First-principles data

omeiite (As2Os) was studied in DFT-PBE, where its Voigt–Reuss–Hill shear modulus equals 119.2 GPa, its isotropic Young's modulus in the Voigt–Reuss–Hill (VRH) scheme equals 288.2 GPa, its Poisson's ratio ν_H in the Hill approximation equals 0.209, its longitudinal wave velocity of the polycrystalline aggregate equals 5.472 km/s and its v_t (polycrystal) equals 3.318 km/s.
rhombohedral C5Si3Ti2 in R3m, No. 160 (with the lattice vectors of Zr2Si3C5) was studied in DFT-r2SCAN, where its hole conductivity effective mass (directional harmonic mean) equals 0.726 m_e.
Within DFT-PBEsol, monoclinic zirconium disulfide (ZrS2) in P21/c, No. 14 is found to have an electron band mass of 0.56 m_e.
B1 scandium nitride was studied in SCAN, where its volume equals 11.3 Å³ per atom. Measurements on it find a volume of 11.46 Å³/atom (diffraction).
MgZn5Se3Te3 in P3m1 was studied in PET-OMAD-S+D3(BJ) (machine-learned potential) (remark: without LO-TO splitting), where its highest Γ-point phonon frequency equals 328 1/cm.
Within rev-vdW-DF2, Ge2SbAuTe5 in P3m1 is found to have a formation energy per atom of -0.05 eV per atom.
orthorhombic magnesium tungstate (MgWO4) in Cmcm, No. 63 was studied in DFT-PBEsol, where its volume equals 13.3 Å³ per atom. Experimentally, MgWO4 (P2/c) has a volume of 10.98 Å³/atom (diffraction).
cubic tungsten trisulfide (WS3) in Pm-3m, No. 221 was studied in PET-MAD-S 1.6 (machine-learned potential), where its structural energy difference relative to the P6/mmm form equals 65.79 meV atom⁻¹.
monoclinic NbO8TiV2 in C2/m, No. 12 (under biaxial strain of +1.6% in the (010) plane) was studied in DFT-PBE, where its longest O–X distance (X = first-shell neighbor) equals 2.056 Å and its ε_⊥ (normal to the (010) plane) equals -0.920 %.
Within PET-OMat-S (machine-learned potential), Hf2Ti3N5 in R-3m (+0.8% uniaxial strain along [0001]) is found to have a volume of 10.5 Å³ per atom.
tetragonal Li4O4V in I-4, No. 82 was studied in PET-OMat-S (machine-learned potential), where its Voigt–Reuss–Hill shear modulus equals 20.52 GPa, its isotropic Young's modulus in the Voigt–Reuss–Hill (VRH) scheme equals 54.86 GPa, its C11 equals 72.08 GPa, its C12 equals 39.95 GPa, its C13 equals 49.69 GPa and its C33 equals 88.64 GPa.
orthorhombic LaScO3 in Pnma (+4.5% uniaxial strain along [100]) was studied in DFT-r2SCAN (remark: without LO-TO splitting), where its highest Γ-point phonon frequency equals 648 1/cm.
Within DFT-PBEsol, monoclinic AsNb2P in Cc, No. 9 (under biaxial strain of -0.8% in the (001) plane) is found to have a strain-induced change in total energy of 2.457 meV atom⁻¹ and a mean in-plane stress σ_∥ (positive = tensile) of -2.595 GPa.
Within DFT-PBE, LaNi2Zn in P63/mmc (+1.5% biaxial strain in the (10-10) plane) is found to have a volume of 16.9 Å³ per atom.
Within DFT-PBE, tetragonal MgP4Zn5 in P-42m, No. 111 is found to have a calculated density of 4.129 g/cm^3, an avg. NN distance r_NN of 2.475 Å, a lattice parameter a of 5.789 Å, a unit-cell edge length c of 5.702 Å and an average nearest-neighbor distance at the 6-coordinate P site of 2.495 Å.
Heusler GeMnNi2 in Fm-3m, No. 225 was studied in AM05, where its electronic DOS in a window of about ±0.2 eV centered on the Fermi energy equals 0.675 states/eV per atom, its avg. Fermi velocity v_F equals 4.038 10⁵ m/s, its spin polarisation of the electronic states near the Fermi level equals -23.22 % and its maximum site-projected spin moment equals 3.370 μB.